Simulation summary

zirconium titanium nitride (ZrTi₂N₃) (P3̄m1), pressure: 7.5 GPa; DFT (PBEsol); DOS near EF (about ±0.2 eV) 0.342 states/eV per atom
ordered Cu₂Ge₀.₅Si₀.₅O₄ (I4̄); DFT (PBE); net magnetic moment μ 0.28 μ_B/atom
molybdic anhydride (MoO₃), ultrathin sheet, biaxial in-plane strain ε = +1.5%; DFT (PBEsol); CBM depth below vacuum 6.68 eV
VMoS₃Te (P3m1), -1.2% equibiaxial strain in (0001); PBE+D3(BJ); net magnetic moment μ 0.11 μ_B/atom
strontium ruthenium tin oxide (Sr₂RuSnO₆) (I4/m), under biaxial strain of +1% in the (100) plane, other dimensions fixed; DFT (PBE) (remark: not the ground state); mean nearest-neighbour distance 2.145 Å; shortest center-to-vertex distance in the Ru coordination polyhedron 1.997 Å; maximum distance from Ru to its first-shell neighbors 2.051 Å
ZrTi3Nb2N6 (P4/mmm); r2SCAN meta-GGA; volume per atom 10.4 Å³/atom
molybdenum vanadium oxide (MoV₃O₈) (C2/m); HSEsol; net magnetic moment μ 0.42 μ_B/atom
sodium aluminum silicide (NaAlSi) (P4/nmm), +0.75% equibiaxial strain in (001); PET-OMat-S (machine-learned potential); volume per atom 21.2 Å³/atom [experiment: unstrained NaAlSi (P4/nmm): volume = 21.03 Å³/atom (diffraction)]
MgGeSi2O7 (C2); r2SCAN+D3(BJ); electron band mass 0.44 m₀
T2-Ta5B2Si (I4/mcm); PET-OMat-S (machine-learned potential); volume per atom 14.1 Å³/atom
GaBP₂ (P3m1); revPBE; calculated minimum vertical band gap 0.853 eV
Sn2GeSi (Pm), -3% uniaxial strain along [001]; DFT (PBEsol); elastic strain energy 8.539 meV atom⁻¹; tension-positive uniaxial stress -3.215 GPa
LiAlH4 (I41/a), -1% uniaxial strain along [001]; DFT (PBEsol); volume per atom 8.4 Å³/atom [experiment: unstrained LiAlH4 (P21/c): volume = 11.47 Å³/atom (diffraction)]
tantalum niobium selenide (TaNbSe₅) (I4mm); DFT (PBEsol); E_f -0.22 eV atom⁻¹
OsCoSb4 (P2/m), +1% biaxial strain in the (001) plane; DFT-LDA; volume per atom 20.5 Å³/atom
ordered Mg₀.₃₇₅Zn₀.₆₂₅O (Cm); DFT (PBE); configurational energy (C2 ordering taken as zero) 2.225 meV atom⁻¹
ordered MgS₀.₈Te₀.₂ (I4̄m2); vdW-DF-cx; reciprocal of the direction-averaged inverse hole effective mass 0.620 m₀
perovskite potassium trifluoronickelate; r2SCAN meta-GGA; net magnetic moment μ 0.00 μ_B/atom
dimagnesium silicate (Mg₂SiO₄) (Fd3̄m), [110] axis strained uniaxially by -0.8%; MACE-MPA-0+D3(BJ) (machine-learned potential); volume per atom 9.5 Å³/atom [experiment: unstrained Mg2SiO4 (Fd-3m): volume = 9.36 Å³/atom (diffraction)]
Au2IBr (I41md); PBE+D3(BJ); reciprocal of the direction-averaged inverse hole effective mass 0.917 m₀
yttrium lutetium aluminum oxide (YLuAl₂O₆) (I4̄2m); AM05; electron band mass 0.71 m₀
Ge₂Ga₂O₅ (P3̄m1), pressure: 1 GPa; HSE06@PBE; calculated minimum vertical band gap 1.851 eV
cobalt zinc chromium oxide (CoZnCr₄O₈) (F4̄3m); r2SCAN meta-GGA; largest on-site spin moment 2.912 μB
ordered GaP₀.₂₅As₀.₇₅ (P3m1); DFT (PBE); volume per atom 23.0 Å³/atom